First-principles data

Formula; Symmetry; System; Functional; Remark; Result; measured
Cd5SeTe4; R3m; +0.8% biaxial strain in the (0001) plane; revPBE; -; calculated band gap 0.56 eV; unstrained Cd5SeTe4 (alloy, F-43m): band gap = 1.43 eV (photoluminescence)
Tl2SnCl6; Fm-3m; -3.6% biaxial strain in the (001) plane; MACE-MPA-0 (machine-learned potential); -; volume 28.8 Å³/atom; unstrained Tl2SnCl6 (Fm-3m): volume = 27.53 Å³/atom (diffraction)
Li2CuSb; F-43m; -; WC; -; volume 15.6 Å³/atom; -
zinc silicon nitride; R3m; -2.4% biaxial strain in the (0001) plane, other dimensions held; DFT-PBEsol; -; "energy relative to the unstrained cell 18.39 meV/atom; mean in-plane stress, positive in tension -12.10 GPa"; -
ScTi3C4; Cmmm; +3% biaxial strain in the (010) plane, other dimensions held; DFT-PBEsol; -; "mean distance to the nearest neighbour 2.172 Å; shortest distance from Sc to its first shell of neighbours 2.231 Å; longest distance from Sc to its first shell of neighbours 2.305 Å"; -
Ga3AlO6; R3; -1% biaxial strain in the (0001) plane; DFT-PBE; -; "energy relative to the unstrained cell 3.137 meV/atom; mean in-plane stress, positive in tension -4.864 GPa"; -
rutile SnO2; P42/mnm; +1.6% biaxial strain in the (001) plane, other dimensions held; revTPSS; -; "hole mass (harmonic mean over directions) 1.423 m_e; energy relative to the unstrained cell 6.992 meV/atom; mean in-plane stress, positive in tension 5.803 GPa"; -
full-Heusler VMn2Al; -; -; MACE-MPA-0 (machine-learned potential); -; volume 12.2 Å³/atom; -
LiZnPTe4; I-4; -; PET-MAD-S 1.6 (machine-learned potential); -; "shear modulus (Hill average) 11.15 GPa; Young's modulus (Hill average) 28.59 GPa; elastic constant C11 37.46 GPa; elastic constant C12 10.73 GPa; elastic constant C13 18.16 GPa; elastic constant C33 28.48 GPa"; -
CaLaAlO4; I4mm; -; DFT-PBEsol; -; mean electron mass 0.65 m_e; -
wurtzite SiGe; P6_3mc; -2.4% uniaxial strain along [0001]; MACE-MPA-0 (machine-learned potential); -; lowest optical phonon at the zone centre (negative if imaginary) 91.32 cm⁻¹; -
In3Ga2AlAs6; Cm; -; PET-OMAD-S (machine-learned potential); without LO-TO splitting; top optical phonon 338 cm-1; -
TiIrO3; R3c; at 5 GPa; PBE+U; -; "density of states within about 0.2 eV of the Fermi level 0.518 states/eV per atom; spin polarisation near the Fermi level 87.84 %; largest spin moment on one atom 0.620 μB"; -
MoW2NbC4; Pmm2; at 5 GPa; DFT-PBE; -; density of states within about 0.2 eV of the Fermi level 0.362 states/eV per atom; -
Ba3ReH7; P6_3/mmc; -; PET-OMat-S (machine-learned potential); -; lowest optical phonon at the zone centre (negative if imaginary) -31.39 cm⁻¹; -
TaRh2CuAl8; Cmmm; -; DFT-PBE; -; energy of formation -0.30 eV/atom; -
Mo4AlSe8; F-43m; -; DFT-PBE; doubtful: it includes the strain energy of another functional's geometry; energy of formation -0.60 eV/atom; -
LuSbAs; C2; +3% uniaxial strain along [010], other dimensions held; RPBE; -; density of states within about 0.4 eV of the Fermi level 0.298 states/eV per atom; -
Sr2RuSnO6; Fm-3m; -; DFT-r2SCAN; -; "density of states within about 0.2 eV of the Fermi level 0.427 states/eV per atom; spin polarisation near the Fermi level -99.11 %; largest spin moment on one atom 1.421 μB"; -
Re2AuGa; P4/mmm; -; optB88-vdW; doubtful: it includes the strain energy of another functional's geometry; energy of formation 0.57 eV/atom; -
In4NP2As; Amm2; at 8 GPa; RPBE; -; density of states within about 0.2 eV of the Fermi level 0.098 states/eV per atom; -
Mg3SSe2; P3m1; -; DFT-PBE; -; "hole mass (harmonic mean over directions) 0.593 m_e; shear modulus (Hill average) 17.34 GPa; Young's modulus (Hill average) 46.48 GPa; elastic constant C11 77.01 GPa; elastic constant C12 36.41 GPa"; -
Lu2Zn17; R-3m; -; DFT-PBEsol; -; calculated band gap 0.00 eV; -
Ga6BAs3Sb4; R3m; -; DFT-PBE; -; volume 25.7 Å³/atom; -